1. trigonal intermetallic Mg<sub>3</sub>Ni<sub>2</sub> (P-3m1, No. 164): r2SCAN ΔE<sub>f</sub> 0.01 eV per atom
2. ZrGa2 (P63/mmc): r2SCAN ΔE<sub>f</sub> -0.56 eV per atom
3. monoclinic La<sub>2</sub>O<sub>2</sub>(CO<sub>3</sub>) (lanthanum dioxycarbonate) (C2/c, No. 15): SCAN ΔE<sub>f</sub> -3.09 eV per atom
4. ScCu14Al (Amm2): r2SCAN ΔE<sub>f</sub> -0.08 eV per atom
5. cubic intermetallic TaFeSn (F-43m, No. 216): r2SCAN ΔE<sub>f</sub> 0.05 eV per atom
6. trigonal InSc<sub>3</sub>B<sub>4</sub>Sb<sub>2</sub> (P-3m1, No. 164): r2SCAN ΔE<sub>f</sub> -0.62 eV per atom
7. tetragonal potassium indium bromide (K<sub>5</sub>In<sub>4</sub>Br<sub>9</sub>) (I4/mmm, No. 139): r²SCAN+rVV10 ΔE<sub>f</sub> -1.40 eV per atom
8. orthorhombic intermetallic RuGa<sub>2</sub> (Fddd, No. 70): HSE06 ΔE<sub>f</sub> -0.56 eV per atom [experimental value: formation enthalpy -123 kJ/mol (powder, high-temperature direct synthesis calorimetry)]
9. monoclinic ordered Cs<sub>0.5</sub>Na<sub>0.5</sub>InF<sub>3</sub> (Pc, No. 7): r2SCAN ΔE<sub>f</sub> -2.73 eV per atom
10. trigonal lutetium zirconium nitride (LuZr<sub>2</sub>N) (P-3m1, No. 164): r2SCAN ΔE<sub>f</sub> -0.97 eV per atom
11. K2BeSnSe4 (I-42m): r²SCAN+rVV10 ΔE<sub>f</sub> -1.00 eV per atom
12. orthorhombic potassium niobium nitride (KNbN<sub>2</sub>) (Pbca, No. 61): r2SCAN ΔE<sub>f</sub> -1.01 eV per atom